Simulation summary

optB86b-vdW predicts that Ra₂LaRuO₆ in Fm3̄m, no. 225 (remark: not the ground state) has a net spin moment of 0.30 Bohr magnetons per atom.
MACE-MPA-0 (machine-learned potential) gives PbOsF6 in R-3 a softest optical mode frequency at q = 0 (negative if unstable) of 74.17 cm-1.
N12-SX predicts that LaIrAl₅ in P4/mmm, no. 123 has a computed Eg of 0.00 eV.
hybrid DFT (HSE06) gives Rb₂BaCd₂O₄ in C2/m, no. 12 a computed Eg of 2.68 eV.
PBE0-1/3+SOC gives BiTeF in P6₃mc, no. 186 (+2% biaxial strain in the (0001) plane) a computed Eg of 1.97 eV.
DFT (r2SCAN) predicts that GaSbO₄ in P2/c, no. 13 has a softest optical mode frequency at q = 0 (negative if unstable) of 166.1 cm-1.
DFT-PBEsol gives PbZn₂Te₃ in Imm2, no. 44 a softest optical mode frequency at q = 0 (negative if unstable) of 23.81 cm-1, a mean clamped-ion dielectric constant of 9.926 and a static refractive index n(0) averaged over directions of 3.151.
DFT-PBEsol gives cubic perovskite KTaO₃ (+2.4% shear strain between [110] and [001]) a computed minimum direct energy gap of 2.656 eV. Experimentally, unstrained KTaO3 (Pm-3m) has a smallest direct gap of 4.35 eV (single crystal, spectroscopic ellipsometry).
OFR2 predicts that Ta₈Si₃Ge in P422, no. 89 has a formation energy of -0.48 eV/atom.
DFT (LDA) predicts that MgCdHgSe₃ in P4̄m2, no. 115 has a mean atomic volume of 26.9 Å3/atom.
hybrid DFT (HSE06) gives Ag2TiSTe2 in Cmc21 (remark: doubtful: the cells may differ in a second way, such as a distortion that only some of them made, so their differences needn't come from the stated change) a hole effective mass (harmonic mean over directions) of 0.266 m₀.
DFT (r2SCAN) gives LaInTe₂ in R3m, no. 160 a unit-cell edge length a of 4.628 Å, a lattice parameter c of 24.72 Å, a ρ_calc of 5.530 g/cm^3, an average nearest-neighbor distance of 3.283 Å, a min. Te–1NN distance of 3.219 Å and a maximum first-shell bond length around tellurium of 3.604 Å.
DFT-PBEsol gives Sr₂CaAl₃ in P4/mmm, no. 123 a density of states within about 0.2 eV of the Fermi energy of 0.581 states/eV per atom, a Drude ħω_p (rms average over x, y and z) of 4.756 eV, a Drude ħω_p (ab-plane component) of 5.086 eV, an unscreened plasma frequency along c of 4.018 eV, an orientationally averaged ρλ figure of merit of 14.40 10⁻¹⁶ Ω m² and a basal-plane ρλ of 13.26 10⁻¹⁶ Ω m².
DFT-PBEsol predicts that BaMgZrSe₄ in P4/nbm, no. 125 (+0.8% biaxial strain in the (001) plane) has a mean atomic volume of 31.4 Å3/atom.
DFT (r2SCAN) gives Zr₂N₂Te in P6₃/mmc, no. 194 (at 15 GPa) a density of states within about 0.2 eV of the Fermi energy of 0.063 states/eV per atom.
BEEF-vdW gives NbPtGe in P2₁/m, no. 11 a formation energy of -0.39 eV/atom.
rVV10 predicts that Hf₂ZrS₄Se₂ in Cm, no. 8 (remark: doubtful) has a conduction-band effective mass of 0.61 m₀.
DFT-PBEsol gives ZnSiO3 in Amm2 a softest optical mode frequency at q = 0 (negative if unstable) of 74.32 cm-1, a mean clamped-ion dielectric constant of 2.925, an average κL at 300 K of 8.259 W/(m K), an isotropic average of the lattice thermal conductivity tensor at 300 K in the absence of isotopic disorder of 8.341 W/(m K) and a static refractive index n(0) averaged over directions of 1.710. In experiments on ZnSiO3 (amorphous), the refractive index is 1.65 (at 589 nm).
PET-OMat-S (machine-learned potential) gives CsRb₂NbSe₃Te in Cm, no. 8 (+2% uniaxial strain along [010]) (remark: without LO-TO splitting) a highest optical phonon frequency at Γ of 309 cm-1.
DFT (r2SCAN) predicts that W2B in I4/mcm (+1.5% uniaxial strain along [100]) has a computed Eg of 0.00 eV. In experiments on unstrained W2B (I4/mcm), the band gap is 0 eV (a metal, no gap).
DFT (r2SCAN) predicts that TiV₂CN₂ in P3̄m1, no. 164 has a mean atomic volume of 9.0 Å3/atom.
rev-vdW-DF2 predicts that SrMgZn in P4/nmm, no. 129 has a mean atomic volume of 27.7 Å3/atom.
TM gives Sc₄PSe₃ in Pm3̄m, no. 221 (+2% biaxial strain in the (111) plane) a mean atomic volume of 20.0 Å3/atom.
DFT-PBEsol gives Cs₄AgI₃ in Cmmm, no. 65 (at 4 GPa) a computed Eg of 1.46 eV.